formula & symmetry & system & expt. & functional & remark & result \\
\hline
In2AlAs2Sb(11-20) slab & P3m1 & 4.3 Å slab & - & DFT-PBEsol & - & ionization energy 5.2 eV \\
zinc-blende ZnS & F-43m & (110) surface, 9.5 Å film & bulk ZnS (sphalerite, F-43m): band gap = 3.7 eV (0 K) & DFT-PBEsol & - & calculated smallest direct gap 2.386 eV \\
rhombohedral boron nitride & - & 2D form, number of layers: 2 & - & HSE06@PBE & doubtful & ionization energy 6.6 eV \\
Si2GeP3 & - & 2D form & - & PBEsol+D3 & - & energy of mixing from GeP and SiP as such sheets 2.707 meV/atom \\
high quartz (silica) & - & - & SiO2 (P3121): formation enthalpy = -3.147 eV/atom (298 K, Kubaschewski thermochemical tables) & DFT-r2SCAN & - & energy of formation -3.0 eV/atom \\
NbRu2Al & Fm-3m & (110) surface, 8.7 Å film & - & DFT-PBEsol & - & surface energy 2.8 J/m2 \\
ordered W0.5Mo0.5Se1.5Te0.5 & P3m1 & V_{W} (q = 0), 24-atom supercell, referenced to the pure elements & - & PET-OMat-S+D3(BJ) (machine-learned potential) & - & defect formation energy 4.3 eV \\
Ga2AlP2As(010) slab & Imm2 & 7.8 Å slab & - & RPBE & doubtful: it includes the strain energy of another functional's geometry & surface energy 0.6 J/m2 \\
CuAu-ordered GaP0.5As0.5 & - & C_{P}, sublattice concentration 1/8 & - & MACE-MPA-0 (machine-learned potential) & - & substitution energy 2.6 eV \\
zinc-blende gallium phosphide & F-43m & V_{P} (q = 0), in the phosphorus-rich limit, using a cell of 32 atoms & - & DFT-r2SCAN & - & defect formation energy 4.1 eV \\
zinc-blende boron phosphide & - & - & band gap = 2.1 eV (indirect) & HSE06@PBE & - & calculated band gap 2.0 eV \\
CdSnAs2 (cadmium tin arsenide) & R-3m & (11-20) surface, 4.0 Å slab & - & PET-OMAD-S (machine-learned potential) & - & surface energy 0.4 J/m2 \\